r2SCAN predicts that CuZn2AlTe4 (Ama2) has a volume of 28.0 Å³/atom. PET-MAD-S 1.6 (machine-learned potential) predicts that Ag3Cu3Sn2 (R3m) has a volume of 16.5 Å³/atom. PBEsol predicts that SnGeSe2 (R-3m) has a volume of 23.8 Å³/atom. PBEsol gives CoCuAs (P4/nmm) a volume of 12.7 Å³/atom. PBEsol predicts that La6As2SbBi3 (C2/m) (+1% biaxial strain in the (010) plane) has a volume of 33.0 Å³/atom. PBEsol predicts that Si8Ge3C3Sn2 (Pm) (at 4.5 GPa) has a volume of 17.0 Å³/atom. PET-OMat-S (machine-learned potential) predicts that white tin (Sn) has a volume of 28.5 Å³/atom. When it is measured, the volume is 27.06 Å³/atom (298 K, diffraction). r2SCAN+rVV10 predicts that H4SnNCl3 (R3) has a volume of 19.2 Å³/atom.